Simulation summary

According to r2SCAN, In4P3N (space group P-43m, no. 215) has a κl,avg (300 K) of 34.05 W/m-K and an average lattice thermal conductivity of the isotopically pure crystal at 300 K of 34.20 W/m-K.
At the PET-OMat-S+D3(BJ) (machine-learned potential) level, 4H-SnS2 shows a κl,avg (300 K) of 9.175 W/m-K, a lattice thermal conductivity perpendicular to the c axis at 300 K of 13.13 W/m-K, a lattice thermal conductivity in the c direction at 300 K of 1.270 W/m-K and an average lattice thermal conductivity of the isotopically pure crystal at 300 K of 9.389 W/m-K. In the lab, SnS2 (P-3m1) shows a thermal conductivity of 3.45 W/(m K) (nanostructure, 16 nm, in the basal plane, 295 K, microfabricated thermoelectric measurement platform).
At the r2SCAN level, VW2TaP4 (space group P-6m2, no. 187) shows a bulk resistivity at room temperature of 18.5 μΩ·cm.
At the LDA+SOC level, MgNa2SiTe4 (space group I-42m, no. 121) shows a harmonic mean of the directional hole effective masses of 0.614 m₀, an isotropic shear modulus μ (Hill approximation) of 9.02 GPa, a VRH Young's modulus of 24.35 GPa, a second-order elastic constant C11 of 32.33 GPa and a second-order elastic constant C12 of 27.22 GPa.
At the BEEF-vdW level, MgCdSSe (space group P63mc) shows a me* of 0.16 m₀.
According to r2SCAN, L12 Rh3Nb has a cell volume per atom of 14.5 Å³ per atom. Measurements on Rh3Nb (Pm-3m) find a volume of 14.43 Å³/atom (diffraction).
According to ωB97X, CdZnLa2Cs2Se6 (space group Amm2, no. 38) has a theoretical minimum direct energy gap of 7.613 eV.
According to MACE-MPA-0 (machine-learned potential), TlRb2PO4 (space group Imm2, no. 44) has a cell volume per atom of 20.0 Å³ per atom.
At the SOGGA level, Bi2InTl3Ba4As2 (space group Cm, no. 8) shows a harmonic mean of the directional hole effective masses of 0.491 m₀.
At the HSE06 level, AlSc5YN7 (space group R3m, no. 160) (-3% uniaxial strain parallel to [1-100]) shows a theoretical E_gap of 0.90 eV.
According to r2SCAN, Fe6Ga2C (space group P4/mmm) has a cell volume per atom of 11.5 Å³ per atom.
At the HSE06 level, InSc3S6 (space group R3, no. 146) shows a theoretical E_gap of 2.43 eV.
At the PBEsol level, HfLu2N3 (space group P-3m1, no. 164) (remark: without LO-TO splitting) shows a top zone-centre optical mode of 537 cm-1.
According to PET-OMat-S (machine-learned potential), NbAsP (space group P4/nmm) has a minimum optical phonon frequency ω_min at the Γ point (imaginary modes negative) of 115.7 cm-1.
According to vdW-DF-cx, HfZrTiSe6 (space group P312) (at 1 GPa) has a cell volume per atom of 22.6 Å³ per atom.
At the PBEsol level, Cd4HgSeTe4 (space group I-4) (+2.4% uniaxial strain along [110], other dimensions held) (remark: without LO-TO splitting) shows a top zone-centre optical mode of 167 cm-1.